First-principles data

Compound; Space group; Theory; Volume [Å³ per atom]; observed
rhombohedral TiCrC₂; R-3m; DFT (PBEsol); 9; -
tetragonal Ba₃Mn₂O₇; I4/mmm; r2SCAN+U; 14; -
orthorhombic BaPt₅Ge₂; Immm; DFT (r2SCAN); 18; -
ScV2O6; Cm; r2SCAN+U; 13; -
orthorhombic Sr₂Mn₂O₅; Pbam; hybrid DFT (HSE06); 13; volume = 12.58 Å³/atom (diffraction)
rhombohedral ordered Sb₂Te₁.₅Se₁.₅; R3m; r2SCAN+rVV10; 30; -
rhombohedral K₄ZnAs₂; R-3m; r2SCAN+rVV10; 36; volume = 36.67 Å³/atom (293 K, diffraction)
layered perovskite K₂MgF₄; -; DFT (r2SCAN); 15; -
orthorhombic La₂Te₂S; Pnma; hybrid DFT (HSE06); 31; -
monoclinic GeSiON₂; Cm; DFT (r2SCAN); 13; -
orthorhombic BaCoSi₂; Cmcm; DFT (r2SCAN); 21; -
NdTh5; P4/mmm; DFT (r2SCAN); 33; -
orthorhombic SrZn; Pnma; DFT (r2SCAN); 31; -
orthorhombic CeRhGe; Pnma; DFT (r2SCAN); 20; volume = 19.69 Å³/atom (diffraction)
pyrite-type MnTe₂; -; DFT (r2SCAN); 28; volume = 27.89 Å³/atom (diffraction)
tetragonal HfNb₂H₄; I4₁/a; DFT (PBEsol); 9; -
cubic NaSrP; F-43m; DFT (r2SCAN); 29; -
triclinic LiV₃O₃F₇; P1; r2SCAN+U; 12; -
Mn3PaO6; P1; hybrid DFT (HSE06); 12; -
tetragonal Cu₂GaBS₄; I-4; r2SCAN+rVV10; 16; -
CsCl-type ZrZn; -; DFT (r2SCAN); 18; volume = 18.56 Å³/atom (diffraction)
rhombohedral Bi₂Ge₃Se₆; R-3m; vdW-DF-cx; 25; -
tetragonal Ti₃Zn₂; I4/mmm; DFT (r2SCAN); 16; -
trigonal MgAu₃Ga₂; P-3m1; DFT (r2SCAN); 17; -
Cs2CoF6; Fm-3m; DFT (r2SCAN); 19; volume = 19.68 Å³/atom (diffraction)
monoclinic LiGe₃SbTe₅; Cm; DFT (r2SCAN); 28; -
rhombohedral Li₂HfWO₆; R3; DFT (r2SCAN); 11; -
LiSiBO4; I-4; r2SCAN0; 9; volume = 9.29 Å³/atom (diffraction)
cubic perovskite RbSrCl₃; -; DFT (r2SCAN); 36; -
FeAl6; Cmcm; OFR2; 15; -
tetragonal La₂InGa₂; P4/mbm; DFT (r2SCAN); 27; -
triclinic Li₄V₃OF₁₁; P1; r2SCAN+U; 10; -